Computed values

When Ba2Ca2Au4As3P (space group Cm) (at 3 GPa) is calculated with r2SCAN meta-GGA, the volume is 23.3 Å³/atom.

We ran SCAN on BaSnSSe (space group Pmm2) and found that its volume is 32.0 Å³/atom.

We ran PET-OMat-S+D3(BJ) (machine-learned potential) on scandium(III) sulfide (Sc₂S₃) (space group No. 15) and found that its volume is 20.4 Å³/atom.

We ran r2SCAN meta-GGA on C₂TiV (space group No. 123) and found that its volume is 9.5 Å³/atom.

When strontium peroxide (SrO₂) (space group No. 71) (at 5 GPa) is calculated with vdW-DF3-opt2, the volume is 14.3 Å³/atom. When SrO2 (I4/mmm) at ambient pressure is measured, the volume is 13.76 Å³/atom (diffraction).

We ran HSE06 hybrid DFT on Ge₄PdPt (space group No. 123) and found that its volume is 18.1 Å³/atom.

We ran DFT-LDA on ScSe2 (space group P-1) and found that its volume is 22.5 Å³/atom.

When KCO₂H (space group No. 63) is calculated with vdW-DF-cx, the volume is 13.9 Å³/atom.